TeSe2 (R-3) / DFT-r2SCAN / average volume per atom 29.6 Å3/atom
Co2AlGe2 (P-4c2) / r2SCAN+rVV10 / average volume per atom 13.3 Å3/atom
Nb2SiTe4 (P21/c) / r2SCAN+rVV10 / average volume per atom 26.1 Å3/atom
Sc2Zn4AgNaO8 (R-3m) / DFT-PBEsol / average volume per atom 12.2 Å3/atom
Hf3MgB8 (P6/mmm) / DFT-r2SCAN / average volume per atom 9.9 Å3/atom
TlAsO3 (P21/c) / DFT-r2SCAN / average volume per atom 17.8 Å3/atom
VBiCa2O6 (Cmc21) / DFT-r2SCAN / average volume per atom 14.7 Å3/atom
fcc Zn, NM calculation / DFT-r2SCAN / average volume per atom 14.3 Å3/atom [observed: Zn (P63/mmc): volume 15.21 Å³/atom (diffraction)]
Fe2YLuLi2H12 (I-42d) / DFT-r2SCAN / average volume per atom 7.9 Å3/atom
ZrInS3 (P-3m1) / rev-vdW-DF2 / average volume per atom 23.9 Å3/atom
Zn2BaN2 (I41/amd) / DFT-r2SCAN / average volume per atom 18.3 Å3/atom
RuAl4 (Cmmm) / DFT-r2SCAN / average volume per atom 16.2 Å3/atom
ScMg4O5 (R-3m) / DFT-r2SCAN / average volume per atom 9.7 Å3/atom
MoO3 (P21) / r2SCAN+U / average volume per atom 15.0 Å3/atom [observed: MoO3 (Pnma): volume 12.69 Å³/atom (diffraction)]
Ir2B (P63/mmc) / DFT-PBEsol / average volume per atom 11.7 Å3/atom
monoclinic Sc2O3 / DFT-r2SCAN / average volume per atom 11.1 Å3/atom [observed: Sc2O3 (Ia-3): volume 11.89 Å³/atom (296 K, diffraction)]
VSnGaO5 (P-1) / r2SCAN+U / average volume per atom 13.0 Å3/atom
SnZrOs2 (Fm-3m) / DFT-r2SCAN / average volume per atom 16.9 Å3/atom
AlGaS3 (Cc) / DFT-r2SCAN / average volume per atom 21.9 Å3/atom
PdIrGe (Pnma) / DFT-r2SCAN / average volume per atom 15.0 Å3/atom
NOF3 (R3m) / rev-vdW-DF2 / average volume per atom 15.8 Å3/atom
V3Nb4TiO10 (C2/c) / r2SCAN+U / average volume per atom 11.1 Å3/atom
AlBe3CuO5 (P3m1) / DFT-r2SCAN / average volume per atom 8.0 Å3/atom
BeP2N4 (I-42d) / DFT-r2SCAN / average volume per atom 8.5 Å3/atom